DFT results

RuPt3 (P4/nmm), at 10 GPa by r2SCAN => theoretical band gap 0.00 eV
Ta2Sn3Te10 (P-3m1), +1% biaxial strain in the (0001) plane by LDA => theoretical band gap 0.00 eV
Pb2ZnS3 (I4/mmm) by PBE0-1/3+SOC => theoretical band gap 1.97 eV
CrS (P63/mmc), +2.4% biaxial strain in the (0001) plane by r2SCAN => theoretical band gap 0.00 eV
CdO (Fm-3m) by LDA (VWN) => theoretical band gap 0.00 eV; vs experimental value: optical gap = 2.2 eV
K2CdGeSe4 (I-4) by r2SCAN => theoretical band gap 2.04 eV
Cr2MoTe6 (C2/m) by HSE06 (remark: doubtful) => theoretical band gap 0.00 eV
γ-N, at 4 GPa by r2SCAN+D3(BJ) => theoretical band gap 6.37 eV; vs experimental value: N2 (Pa-3): optical gap = 8.5 eV (film, 6 K, VUV absorption)